DFT results

Q: What does PBE+D3(BJ) give for Al4O3 (space group P21/m)?
A: The DOS near EF (about ±0.4 eV) is 0.115 states/eV per atom.

Task: estimate the r2SCAN meta-GGA result for NbSiC2 (space group Pm) ((001) in-plane biaxial strain of +1.2%).
Answer: calculated band gap 0.00 eV

Task: estimate the r2SCAN+rVV10 result for SnMoTe4 (space group P3m1).
Answer: V/N 29.3 Å3/atom

Q: What does rVV10 give for HfTa2NbC4 (space group R3m)?
A: The DOS near EF (about ±0.2 eV) is 0.289 states/eV per atom.

Q: What does DFT (PBE) give for MnFe3 (space group Cmmm)?
A: The DOS near EF (about ±0.2 eV) is 0.942 states/eV per atom, the mean Fermi velocity ⟨vF⟩ is 3.268 10⁵ m/s, the DOS spin polarization near EF is 44.60 % and the highest spin moment of any atom is 2.289 μ_B.

Q: What does DFT (PBEsol) give for a nanosheet of HfSnS4 (uniaxial strain of +4.5% parallel to the shortest primitive vector)?
A: The in-plane lateral strain is -1.169 %.

Task: estimate the GLLB-SC result for α-Ga2O3 (space group R-3c).
Answer: calculated smallest direct gap 4.592 eV
Experimentally, it has a smallest direct gap of 5.3 eV (α (corundum)).

Task: estimate the DFT (PBE) result for a nanosheet of Ge2SbAlS5 (in-plane εxx = εyy = -0.8%) (remark: doubtful).
Answer: electron affinity χ 4.11 eV

Task: estimate the DFT (PBE) result for Dy4FeNi2Si12 (space group Pmm2).
Answer: V/N 17.0 Å3/atom

Task: estimate the DFT (PBEsol) result for KBiHf2O6 (space group Pmm2).
Answer: cell parameter a 4.084 angstrom, unit cell dimension b 8.293 angstrom, cell parameter along the c axis 4.156 angstrom, mass per unit volume 8.270 g/cm3, average nearest-neighbor distance 2.144 angstrom and shortest K nearest-neighbour distance 2.852 angstrom

Q: What does PET-MAD-S 1.6 (machine-learned potential) give for KLaTi2O6 (space group Amm2) ((001) in-plane biaxial strain of +1%)?
A: The V/N is 12.1 Å3/atom.

Q: What does DFT (PBEsol) give for NbTaMo2Si4 (space group Pmmm)?
A: The calculated band gap is 0.00 eV.

Task: estimate the DFT (PBE) result for Ir2Pd (space group I4/mmm) (uniaxially strained by -3% along [001]) (remark: without LO-TO splitting).
Answer: highest-frequency Γ mode without LO–TO splitting 198 cm⁻¹

Q: What does DFT-LDA give for rocksalt KF ((001) in-plane biaxial strain of +0.8%)?
A: The calculated band gap is 6.29 eV.
When unstrained KF (rocksalt, Fm-3m) is measured, the band gap is 10.9 eV (80 K, direct, Γ15(3/2)-Γ1 interband threshold, optical absorption).

Task: estimate the DFT (PBEsol) result for Ga2AlP3 (space group P3m1).
Answer: cell parameter a 3.855 angstrom, cell parameter along the c axis 18.87 angstrom, mass per unit volume 3.547 g/cm3, average nearest-neighbor distance 2.358 angstrom, shortest Ga nearest-neighbour distance 2.353 angstrom and maximum distance from Ga to its first-shell neighbors 2.361 angstrom

Task: estimate the DFT (PBE) result for Au4SSe (space group Amm2).
Answer: formation energy 0.06 eV/atom

Q: What does DFT (PBEsol) give for OsAl2 (space group I4/mmm) ((001) in-plane biaxial strain of +1.6%) (remark: without LO-TO splitting)?
A: The highest-frequency Γ mode without LO–TO splitting is 462 cm⁻¹.

Task: estimate the DFT (PBEsol) result for Ga3AlAs2Bi2 (space group Cm).
Answer: Voigt–Reuss–Hill shear modulus 28.86 GPa, Young's modulus (Voigt–Reuss–Hill average) 73.24 GPa, Hill-averaged Poisson ratio 0.269, vL (polycrystal) 3.837 km/s, polycrystalline transverse sound velocity 2.158 km/s and Debye temperature (elastic) 238.5 K

Q: What does MACE-MPA-0 (machine-learned potential) give for IrCu3 (space group Pmm2)?
A: The lowest optical phonon frequency at Γ (imaginary shown as negative) is 87.42 cm⁻¹.

Task: estimate the DFT (PBEsol) result for PtCu2 (space group P-3m1) (fixed PtNi2 cell).
Answer: ρ0λ within the basal plane 7.090 10⁻¹⁶ Ω m² and c-axis resistivity scaling figure of merit (ρ0λ) 10.27 10⁻¹⁶ Ω m²

Task: estimate the DFT (PBE) result for a nanosheet of CdCl2 (in-plane εxx = εyy = -0.8%).
Answer: ionisation energy 8.12 eV

Task: estimate the DFT (PBEsol) result for HfMoO4 (space group P21/c).
Answer: calculated band gap 0.00 eV

Task: estimate the DFT-LDA result for MgPbZnS3 (space group Imm2).
Answer: electron effective mass 0.32 m_0

Task: estimate the r2SCAN meta-GGA result for NaCl-type CuBr.
Answer: electron effective mass 0.33 m_0
Measurements on CuBr (cubic (Td), F-43m) find an electron mass of 0.25 m_e (single crystal).

Task: estimate the DFT (PBEsol) result for ZrTiSe4 (space group I-4m2).
Answer: DOS near EF (about ±0.2 eV) 0.264 states/eV per atom

Task: estimate the PBE+U result for Ba4Pb3CrO12 (space group P2/m).
Answer: V/N 15.4 Å3/atom

Task: estimate the DFT (PBEsol) result for a nanosheet of WS2 (in-plane εxx = εyy = +1%) (remark: doubtful).
Answer: directionally averaged hole effective mass (harmonic mean) 0.396 m_0

Q: What does HSE06 hybrid DFT give for chalcopyrite CuAlSe2?
A: The calculated smallest direct gap is 2.270 eV.
In the lab, it shows a band gap of 2.65 eV (chalcopyrite, 110 K).

Q: What does DFT-LDA give for HfZr (space group P-6m2) ((0001) in-plane biaxial strain of +3%)?
A: The V/N is 22.1 Å3/atom.

Q: What does DFT (PBE) give for magnesite (MgCO3) (uniaxially strained by +3.6% along [11-20], zero transverse strain) (remark: without LO-TO splitting)?
A: The highest-frequency Γ mode without LO–TO splitting is 1398 cm⁻¹.
In the lab, unstrained MgCO3 (R-3c) shows a highest zone-centre phonon of 1446 cm⁻¹ (single crystal, Raman).

Task: estimate the PET-OMAD-S (machine-learned potential) result for NaPt4Sb2 (space group R-3m).
Answer: V/N 19.5 Å3/atom

Task: estimate the DFT (PBE) result for SnSiO4 (space group C2221).
Answer: formation energy -2.00 eV/atom